First-principles data

## titanium mercury nitride (Ti2HgN2) (space group P4mm), at 10 GPa
AM05 results
volume per atom: 14 Å³/atom

## sodium lithium fluoride (Na5LiF6) (space group C2/m), uniaxial strain ∥ [100]: -0.5%
PET-MAD-S 1.6 (machine-learned potential) results
volume per atom: 11 Å³/atom

## intermetallic WTaAg2 (space group Imm2), at 3 GPa
SevenNet-l3i5 (machine-learned potential) results
volume per atom: 17 Å³/atom

## K3NaO6Te2 (space group P-3), under biaxial strain of -2.4% in the (0001) plane
r2SCAN+D4 results
volume per atom: 17 Å³/atom

## CGeSiSn (space group Pmm2)
GGA-PBE results
volume per atom: 19 Å³/atom

## intermetallic Ni4Cu5Sn3 (space group P3m1)
vdW-DF2 results
volume per atom: 15 Å³/atom

## CdPSe3 (space group R-3), under biaxial strain of +2% in the (0001) plane
rev-vdW-DF2 results
volume per atom: 26 Å³/atom

## lanthanum iron germanide (LaFeGe3) (space group I4mm)
GGA-PBEsol results
volume per atom: 18 Å³/atom
experiment: volume = 19.01 Å³/atom (295 K, diffraction)

## intermetallic Ni3AuCu2Sn2 (space group Pm), under biaxial strain of +2.4% in the (001) plane
revPBE results
volume per atom: 15 Å³/atom

## Li2NbAsO6 (space group R3)
SevenNet-l3i5 (machine-learned potential) results
volume per atom: 11 Å³/atom

## CSi (space group P6_3/mmc), uniaxial strain ∥ [11-20]: -2%
CHGNet 0.3.0 (machine-learned potential) results
volume per atom: 8 Å³/atom
experiment: unstrained CSi (R3m): volume = 10.36 Å³/atom (diffraction)

## Ba2SnTiO6 (space group P4/mmm), +0.5% biaxial strain in the (110) plane
GGA-PBE results
volume per atom: 14 Å³/atom

## intermetallic Ni2AgIn3 (space group Cmmm)
GGA-PBEsol results
volume per atom: 18 Å³/atom

## AgI (space group Fm-3m)
GFN1-xTB (tight binding) results
volume per atom: 29 Å³/atom
experiment: AgI (P6mm): volume = 34.45 Å³/atom (diffraction)

## N2OSiTi (space group Cc), uniaxial strain ∥ [001]: +1%
SevenNet-0 (machine-learned potential) results
volume per atom: 15 Å³/atom

## CGeSi2 (space group P-6m2)
r2SCAN+rVV10 results
volume per atom: 21 Å³/atom